Computed values

[r2SCAN] Hf2NbO6 (hafnium niobium oxide) (space group #164), +3% biaxial strain in the (0001) plane (remark: doubtful): strain energy per atom = 16.52 meV per atom
[PBEsol] Nb-Cu compound NbCu (space group #187): cell parameter a = 2.726 Å, unit-cell edge length c = 4.605 Å, density ρ = 8.764 g cm⁻³, average distance from each atom to its closest neighbor = 2.726 Å
[LDA] Sn2CGe (space group R3m): formation energy per atom = 0.69 eV/atom
[PBE] ordered In0.5Sc0.5N (space group #160): directional harmonic mean hole mass ⟨1/m_h*⟩⁻¹ = 0.438 m₀, G_VRH = 47.91 GPa, Hill Young's modulus E_H = 128.1 GPa, second-order elastic constant C11 = 215.6 GPa, second-order elastic constant C12 = 100.5 GPa
[vdW-DF-cx] HfNbCSi (space group #160): density of states within about 0.2 eV of the Fermi energy = 0.724 states/eV per atom, average Fermi velocity = 3.286 10⁵ m/s
[PET-MAD-S 1.6+D3(BJ) (machine-learned potential)] tetradymite-type Sb2SeTe2 (remark: without LO-TO splitting): highest phonon wavenumber at q = 0 (without LO–TO splitting) = 184 cm-1 [lab value: highest zone-centre phonon 168 cm⁻¹ (rhombohedral tetradymite-type, 300 K, polarised micro-Raman)]
[PBEsol] Co-Pd compound CoPd (space group #187), -1.5% uniaxial strain along [0001]: net spin moment = 1.12 μB per atom [lab value: unstrained CoPd (Fm-3m): saturation moment per atom 1.16 μB (extrapolated to 0 K and infinite field, magnetic induction)]
[PBE] monoclinic InGaO3 (space group #12), at 5 GPa: computed E_g (direct) = 1.697 eV [lab value: InGaO3 (β-Ga2O3 type, C2/m) at ambient pressure: band gap 3.3 eV (approximate)]